Simulation summary

At the r2SCAN level, triclinic Cs11Ni9O20 [P1] (remark: the magnetic order is undecided) shows a net spin moment of 0.10 μB/atom.
At the r2SCAN level, triclinic CsK2RuO4 [P-1] shows a V/N of 18.8 A^3/atom.
At the PBE level, CsCl-type LaZn shows an elastic shear modulus of 26 GPa and a modulus of elasticity in tension of 66 GPa.
At the HSE06 level, Ca4In2Te5 [R-3m] shows a computed minimum direct band gap of 1.50 eV.
At the r2SCAN+U level, monoclinic Co3BO6 [P21] (no spin) shows a computed E_gap of 0.65 eV.
At the r2SCAN+rVV10 level, ZnCrO3 [P-1] shows a ΔEf of -1.97 eV per atom.
According to LDA linear response, Monte Carlo, tetragonal YFe4Co8 [I4/mmm] (transition: Curie) has a TC (linear response) of 1222 K.
At the r2SCAN level, orthorhombic Ni4GeSi [Pmc21] shows an elastic shear modulus of 58.9 GPa and a modulus of elasticity in tension of 161 GPa.
At the r2SCAN level, Cs4Au3F13 [C2/m] shows a V/N of 20.1 A^3/atom.
At the r2SCAN level, tetragonal NbReOs2 [P4/mmm] shows a ΔEf of -0.04 eV per atom.
According to HSE06, K2GeF6 [P-3m1] has a computed minimum direct band gap of 8.65 eV, a density ρ of 3.32 g/cm³ and an energy relative to competing phases of -57 meV atom⁻¹. Measurements on it find a density of 3.32 g/cm³.
According to PBE, orthorhombic LiTa2WB6 [Amm2] has a density ρ of 10.66 g/cm³, a cohesive energy of 6.90 eV per atom and a D(EF) of 0.21 per eV per atom.
According to r2SCAN, cubic Ti2TcPt [Fm-3m] has a net spin moment of 0.00 μB/atom.
According to r2SCAN+rVV10, Pb3Re2O8F4 [C2] has a V/N of 16.0 A^3/atom.
According to r2SCAN, hexagonal Mg5Ag [P-62m] (no spin) has a V/N of 20.9 A^3/atom.
At the HSE06 level, orthorhombic Na2PdSe2 [Cmc21] shows a computed minimum direct band gap of 2.10 eV.
At the r2SCAN level, TiRuAs [Ima2] (remark: the magnetic order is undecided) shows a net spin moment of 0.10 μB/atom.
At the r2SCAN+U level, tetragonal FeTiNbO6 [P42nm] shows a computed minimum direct band gap of 2.36 eV.
At the r2SCAN level, triclinic Na6Fe4O9 [P-1] shows a density ρ of 3.37 g/cm³, an energy relative to competing phases of 27 meV atom⁻¹ and a cohesive energy of 4.39 eV per atom.
At the r2SCAN level, tetragonal LiSc2Ge2 [P4/mbm] shows a ΔEf of -0.73 eV per atom.
At the HSE06 level, rhombohedral CaS2O6 [R-3] shows a computed E_gap of 7.07 eV.
According to PBEsol+U+V, monoclinic Lu2CuTiO6 [P21/c] (element: Cu) has a mean Hubbard parameter U from linear-response calculations of 9.33 eV, an average metal–ligand intersite Hubbard V from linear response of 0.69 eV and a d-projected weight at the valence-band maximum (VBM) within PBEsol+U+V of 9 %.
At the PBE level, chalcopyrite AgInS2 [I-42d] shows a net spin moment of 0.00 μB/atom.
According to PBE, orthorhombic TaSn2 [Fddd] has a V/N of 22.7 A^3/atom. In the lab, it shows a volume of 22.04 Å³/atom (diffraction).
According to r2SCAN+rVV10, CsKAgSb [Ama2] has a ΔEf of -0.47 eV per atom.
According to r2SCAN, hexagonal europium hydroxide has a density ρ of 5.28 g/cm³, an energy relative to competing phases of -10 meV atom⁻¹ and a cohesive energy of 4.36 eV per atom. In the lab, it shows a density of 5.37 g/cm³.
According to r2SCAN, rhombohedral Zr2TiNi9 [R-3m] has a net spin moment of 0.00 μB/atom.
According to r2SCAN+D4, 2H-WTe2 [P63/mmc] has a V/N of 26.7 A^3/atom.
According to r2SCAN+rVV10, monoclinic HgTh2N2S2 [C2/m] has a computed minimum direct band gap of 2.03 eV.
According to PBE, TlLuF4 [R-3m] has a ΔEf of -3.25 eV per atom.
According to G0W0 with the Bethe-Salpeter equation (from r2SCAN), KCdCl3 [Pnma] (remark: estimated for the indirect exciton, with the direct one at 5.75 eV) has a computed optical gap E_opt from G_0W_0 plus the Bethe-Salpeter equation of 5.52 eV.
According to r2SCAN, β-diniobium carbide has a density ρ of 7.80 g/cm³, an energy relative to competing phases of 21 meV atom⁻¹, a cohesive energy of 7.40 eV per atom and a D(EF) of 0.37 per eV per atom. In experiments on Nb2C (hexagonal), the density is 7.8 g/cm³ (298 K). In experiments on Nb2C (hexagonal, P63/mmc), the cohesive energy is 8.1 eV per atom (atomization energy from thermochemical data at 298 K).